When MgHgS2 (R3m) is calculated with PBEsol0, the theoretical energy gap is 2.3 eV. We ran HSE06 on Al₂S₂Se (Imm2, #44) (on the lattice of Ga2S2Se) and found that its theoretical energy gap is 2.2 eV. When GaIn₂AsSb₂ (P3m1, #156) (+1.5% biaxial strain in the (0001) plane, other dimensions held) is calculated with SG4, the theoretical energy gap is 0.0 eV. We ran GW (G0W0@HSE06) on ScAlN2 (P3m1) (at 10 GPa) and found that its theoretical energy gap is 3.5 eV. We ran HSE06+D3(BJ) on LaFClI (R3m, #160) and found that its theoretical energy gap is 4.1 eV. We ran HSE06 on MoNbTi₃Si₃ (P4mm, #99) and found that its theoretical energy gap is 0.0 eV. When Ag₄Lu₃LaO₄ (I4mm, #107) is calculated with PBEsol, the theoretical energy gap is 0.0 eV. When Pd₇Ti (Fm3̄m, #225) (+1.5% biaxial strain in the (001) plane) is calculated with SCAN+rVV10, the theoretical energy gap is 0.0 eV. We ran HSE06 on SnCdCu₂Se₃Te (Cm, #8) (-0.5% biaxial strain in the (010) plane) and found that its theoretical energy gap is 0.7 eV. When BiMgO₃ (R3̄, #148) (-2% biaxial strain in the (10-10) plane) is calculated with HISS, the theoretical energy gap is 2.9 eV. We ran HSE06 on A15 Mo₃Si (Pm3̄n, #223) (on the lattice of Ti3Si) and found that its theoretical energy gap is 0.0 eV. In the lab, unstrained Mo3Si (Pm-3n) shows a band gap of 0 eV (a metal, no gap). We ran HSE06+D3(BJ) on Sn₃ZrSe₈ (R3̄m, #166) and found that its theoretical energy gap is 0.3 eV. We ran HSE06 on AgSO₃ (P2₁/m, #11) (remark: doubtful: this method may have relaxed the cell to another structure than the given one) and found that its theoretical energy gap is 3.3 eV. When BiSb3P4S4 (P1) is calculated with r2SCAN+D3(BJ), the theoretical energy gap is 1.0 eV. We ran HISS+SOC on GaInCuKTe₄ (I4̄, #82) (remark: doubtful: it relaxed to a cell whose proportions differ from the given one's by over 8%) and found that its theoretical energy gap is 1.1 eV. We ran PBEsol on ordered Cd₀.₂Zn₀.₈S₀.₂Se₀.₈ (Imm2, #44) and found that its theoretical energy gap is 1.1 eV. We ran LDA on HgCd₅Se₆ (P31m, #157) (remark: doubtful: the gap is so narrow that the bands may be crossed or inverted) and found that its theoretical energy gap is 0.1 eV. When Hf4N4SO (Cmmm) is calculated with HSE06, the theoretical energy gap is 2.5 eV. When CuAu (P6̄m2, #187) is calculated with SCAN, the theoretical energy gap is 0.0 eV. When L12 TiIr3 (Pm-3m) (+1% biaxial strain in the (111) plane) is calculated with WC, the theoretical energy gap is 0.0 eV. We ran HSE06 on Zn2BC2 (I4/mmm) and found that its theoretical energy gap is 0.0 eV. When rock-salt TiN (Fm-3m) (+1.5% biaxial strain in the (001) plane, other dimensions held) is calculated with HSE06, the theoretical energy gap is 0.0 eV. When unstrained TiN (rock-salt (B1), Fm-3m) is measured, the band gap is 0 eV (a metal, no gap). We ran HSE06 on La2CuAl (Pmm2) and found that its theoretical energy gap is 0.0 eV. When beta-Ga₂O₃ (C2/m, #12) is calculated with AM05, the theoretical energy gap is 2.4 eV. Experiment gives Ga2O3 (C2/m) a band gap of 4.85 eV (300 K).